Simulation summary

Compound & Symmetry & Case & measured & Method & Result \\
\hline
In2Ga2AlAs5 & I-4m2 & - & - & HSE06 & calculated Eg^dir 1.065 eV; mh* (harmonic average over directions) 0.137 m_0 \\
V2O5 & P-1 & -1% uniaxial strain along [100] & unstrained V2O5 (Pmmn): smallest direct gap 2.3 eV (powder, diffuse reflectance) & DD-r2SCANH & calculated Eg^dir 3.823 eV \\
orthorhombic ScGaAl2N4 & Pmm2, No. 25 & +4.5% biaxial (001) strain at constant perpendicular cell length & - & HSE06 & calculated Eg^dir 3.792 eV \\
rhombohedral Na3WO3F3 & R3, No. 146 & +2.4% [0001] uniaxial strain & - & DD-PBE0 & calculated Eg^dir 8.762 eV \\
monoclinic HfZrS3Se & Pm, No. 6 & +2% [001] uniaxial strain, lateral dimensions fixed & - & DSH & calculated Eg^dir 1.956 eV \\
CsRbMg3SiAs4 & P2 & +4.5% shear strain between [010] and [100] & - & DD-RSH-CAM & calculated Eg^dir 2.111 eV \\
orthorhombic Rb4HCl3 & Cmmm, No. 65 & at p = 4 GPa & - & r²SCAN & calculated Eg^dir 4.629 eV \\
monoclinic Sr2SnI6 & C2/m, No. 12 & - & - & LDA & calculated Eg^dir 2.454 eV \\
hexagonal LaInO3 & P63/mmc, No. 194 & -3% [11-20] uniaxial strain & - & LDA & calculated Eg^dir 2.580 eV \\
monoclinic Bi2Se2IBr & Pm, No. 6 & +2.4% [001] uniaxial strain, lateral dimensions fixed & - & r2SCAN+D4 & calculated Eg^dir 1.828 eV \\
trigonal GaPSiSe & P3m1, No. 156 & - & - & HSEsol & calculated Eg^dir 2.253 eV \\
rhombohedral ThCdNAs & R-3m, No. 166 & -0.75% [11-20] uniaxial strain & - & HSE06 & calculated Eg^dir 1.166 eV; strain energy Es 0.462 meV atom⁻¹; tension-positive uniaxial stress -0.958 GPa \\